First-principles data

La3Ni3Zn (space group Cmcm) / PBE / volume 21 Å^3/atom
rubidium hexaiodoplatinate (space group Fm-3m) / r²SCAN / volume 41 Å^3/atom; vs experiment: volume = 39.20 Å³/atom (diffraction)
Zn3Ga2O6 (space group R3m), -1% (0001) biaxial strain / PBE / volume 11 Å^3/atom
La2Ni9Si6 (space group P6/mmm) / PBE / volume 15 Å^3/atom
MgBeZn2S4 (space group R3m), uniaxially strained by +2.4% along [1-100] / PBEsol / volume 19 Å^3/atom
alpha-potassium bifluoride, uniaxially strained by -1.5% along [110] / PBEsol / volume 13 Å^3/atom; vs experiment: unstrained KHF2 (I4/mcm): volume = 13.68 Å³/atom (diffraction)
Ti2PtS4Se2 (space group P-3m1) / LDA / volume 18 Å^3/atom
CdZnSSe (space group P3m1) / PBE / volume 25 Å^3/atom
zinc-blende ZnS, uniaxially strained by +0.8% along [111] / WC / volume 19 Å^3/atom; vs experiment: unstrained ZnS (F-43m): volume = 19.78 Å³/atom (diffraction)
Hf3Ta2WN6 (space group P-6), uniaxially strained by +2.4% along [1-100] / MACE-MPA-0 (machine-learned potential) / volume 12 Å^3/atom
CuPt-type PtAg / PBEsol / volume 16 Å^3/atom
GaB5P3As3 (space group P3m1), uniaxially strained by +0.5% along [0001] / PET-OMAD-S (machine-learned potential) / volume 14 Å^3/atom
magnesium aluminate (space group Imma) / PBEsol / volume 9 Å^3/atom; vs experiment: MgAl2O4 (Fd-3m): volume = 9.42 Å³/atom (diffraction)
Mg2LiGe (space group F-43m) / MS2 / volume 19 Å^3/atom
51R-silicon carbide, +1.5% (0001) biaxial strain / PBEsol / volume 11 Å^3/atom; vs experiment: unstrained SiC (51-layer polytype, R3m): volume = 10.34 Å³/atom (diffraction)
MnReS4 (space group P-1), uniaxially strained by -1.5% along [001] / MACE-MPA-0+D3(BJ) (machine-learned potential) / volume 17 Å^3/atom
lead carbonate (space group Pnma) / PET-OMAD-S (machine-learned potential) / volume 15 Å^3/atom; vs experiment: volume = 13.50 Å³/atom (diffraction)
lead zirconate (space group Cmcm), uniaxially strained by +1.6% along [100] / PET-OMat-S (machine-learned potential) / volume 15 Å^3/atom; vs experiment: unstrained PbZrO3 (Pbam): volume = 14.25 Å³/atom (300 K, diffraction)
NiCuZn4 (space group P6/mmm) / SevenNet-0 (machine-learned potential) / volume 13 Å^3/atom
Pb3ZrHfSnO9 (space group Pm), uniaxially strained by +1% along [100] / PBEsol / volume 14 Å^3/atom
BiAs3SeTe5 (space group Cm) / PBE+D3(BJ) / volume 28 Å^3/atom
Ni3AgIn2 (space group I4mm) / SevenNet-0 (machine-learned potential) / volume 16 Å^3/atom
epsilon-dititanium nitride, -2.4% (001) biaxial strain / r²SCAN / volume 12 Å^3/atom; vs experiment: unstrained Ti2N (P42/mnm): volume = 12.37 Å³/atom (diffraction)
HfZr3N4 (space group P-3m1), P-3m1 order with 25% unlike pairs / PBE / volume 12 Å^3/atom